orthorhombic GaSb (gallium(III) antimonide) [Pbam]
functional: r²SCAN+rVV10
bulk modulus K: 49 GPa
expt.: GaSb (F-43m): bulk modulus = 56.5 GPa

Cs2PbGe [C2]
functional: r²SCAN+rVV10
enthalpy of formation: -0.35 eV atom⁻¹

rhombohedral LiBO2 (lithium metaborate) [R-3c]
functional: r2SCAN
net spin moment: 0.00 Bohr magnetons per atom

delafossite CuGaO2 [R-3m], temperature: 300
functional: r²SCAN+U
lattice thermal conductivity along the c axis at 300 K (BTE, r2SCAN+U): 41.82 W/(m K)
Δκ_lat/κ_lat on full isotopic enrichment of every element (r2SCAN+U, 300 K): 1.8 %

rhombohedral Li3PbBi3Te7 [R3], temperature: 600, bands: hse06, carriers: electrons, doping: 19
functional: phonons at Γ and the response to a field (r²SCAN)
static dielectric constant εs (AMSET input): 139.2
effective polar optical phonon energy ħω_po: 17 meV

orthorhombic TiTaO4 [Cmmm], double counting: following, bands: r2scan, kelvin: 600, wavelength: 5000
functional: r²SCAN+DMFT at 600 K with no U on the anions, paramagnetic, from the conductivity under 0.5 eV
DMFT plasma frequency from the optical conductivity below 0.5 eV: 1.80 eV

SnW2O8 [P2/c]
functional: HSE06
HSE06 BTE lattice thermal conductivity κL in the best-conducting direction at 300 K: 10.68 W/(m K)

PaSi3 [Pm-3m], (221) surface
functional: PBEsol
surface energy per unit area: 1.62 J/m^2

Ca4SbBr5 [P2/m]
functional: perturbation theory (r²SCAN)
ε∞ used in AMSET: 3.9

orthorhombic KMgBr3 [Pnma]
functional: r²SCAN+rVV10
net spin moment: 0.00 Bohr magnetons per atom

rhombohedral Sc2B2O [R-3m], spin-orbit: if heavy
functional: r2SCAN
r2SCAN electron-phonon resistivity at 300 K in the lowest-resistivity direction, including any SOC correction: 14.48 μΩ·cm
maximum-to-minimum directional resistivity ratio from r2SCAN with any spin-orbit coupling correction: 1.24
ρph(77 K) from Ziman's formula (r2SCAN, with any SOC correction): 0.48 μΩ·cm
relative temperature coefficient of the electron-phonon resistivity, d(ln ρ)/dT, at 300 K: 0.515 % per K
electron Drude lifetime τD at T = 300 K from r2SCAN, with spin–orbit correction if any: 16.4 fs
plasma frequency (r2SCAN, with any SOC correction): 4.23 eV

orthorhombic NaRuO3 [Cmcm]
functional: r2SCAN
largest atomic magnetic moment: 1.44 μ_B
volume magnetization μ0M: 0.00 T
energy advantage of parallel spin alignment over the best alternative arrangement: -56 meV per magnetic atom

triclinic Ba2Mn3GaGeAs3 [P1], double counting: fixed, bands: r2scan, kelvin: 600
functional: r²SCAN+DMFT at 600 K with a fixed double counting
relative resistivity variation (assumed scattering rate 1/τ → 0.1/τ): 7 %
DMFT power factor in the paramagnetic state at 600 K: 0.1 μW/(cm K²)
paramagnetic DMFT electronic thermal conductivity at 600 K: 1.9 W/(m K)

tetragonal Nb2MoSb2AsTe4 [I-42m], (100) surface
functional: r²SCAN+rVV10
surface energy per unit area: 1.02 J/m^2

NaLi2Ca3Mg3SbAs2Te3 [P31m]
functional: r²SCAN with the gap of HSE06, with independent particles
maximum principal index of refraction at λ = 532 nm: 3.08

cubic BeZnC [F-43m]
functional: HSE06
smallest vertical energy difference, up to 5 eV, between the electron band and the next band near the conduction band edge in HSE06: 2.38 eV

monoclinic TaV2Te6 [C2/m]
functional: r²SCAN+rVV10
V/N: 27.0 Å^3/atom

tetragonal TaSiAs [P4/nmm], (001) surface
functional: r²SCAN+rVV10
surface energy per unit area: 1.21 J/m^2

hexagonal Rh3GaBi2 [P-62m], spin-orbit: if heavy
functional: the Boltzmann equation for a metal (r²SCAN, scaled by Ziman's formula, with PBEsol's spin-orbit correction)
ρph(77 K) from Ziman's formula (r2SCAN, with any SOC correction): 5.47 μΩ·cm

orthorhombic CdGa4As2Se4 [C222]
functional: r2SCAN
optical dielectric constant calculated with r2SCAN: 7.97

Ti3SnO8 [Immm]
functional: r²SCAN with the gap of HSE06, with independent particles
k_film(633 nm): 0.00
thin-film refractive index (n) at λ = 633 nm: 2.39

GaAlP2 [Pmc21]
functional: r2SCAN
enthalpy of formation: -0.62 eV atom⁻¹

rhombohedral NaInSe2 [R-3m]
functional: r²SCAN+rVV10
V/N: 23.7 Å^3/atom
expt.: volume = 23.79 Å³/atom (diffraction)

rhombohedral Bi2TeS2 [R-3m]
functional: HSE06
calculated VBM–CBM gap: 1.32 eV

cubic Cu2ZnGe [Fm-3m]
functional: r2SCAN
r.m.s. velocity on the Fermi surface: 9.27 10⁵ m/s
plasma frequency ωp along a: 7.12 eV
unscreened plasma frequency along b: 7.12 eV
c-axis plasma energy ħω_p: 7.12 eV

LiMoN2 [R3m]
functional: r2SCAN
calculated VBM–CBM gap: 0.00 eV

Be2CoTe3 [Imm2]
functional: HSE06
calculated VBM–CBM gap: 2.05 eV

trigonal ScZr3Te4 [P-3m1], (10-11) surface
functional: r²SCAN+rVV10
surface energy per unit area: 0.98 J/m^2

cubic Ba2MgPd6 [Fm-3m]
functional: r2SCAN
bulk modulus K: 66 GPa

hexagonal ScSe (scandium monoselenide) [P6_3/mmc]
functional: r2SCAN
modulus of rigidity (G): 53 GPa
elastic modulus: 131 GPa

Cu3Zn2Ga [P4/mmm]
functional: r2SCAN
transport spin polarisation Pt (negative for minority spin): 0.00 %
ωp,min over all directions: 8.12 eV
highest Drude plasma frequency along any direction: 8.79 eV
resistivity scaling figure of merit ρ0 × λ: 9.0 10⁻¹⁶ Ω m²
ρλ along the best axis: 8.5 10⁻¹⁶ Ω m²
product of bulk resistivity and mean free path along the least favourable axis: 10.0 10⁻¹⁶ Ω m²

tetragonal CdIn2SnP4 [I-4], temperature: 300
functional: r2SCAN
κL along c at 300 K (r2SCAN-BTE): 25.03 W/(m K)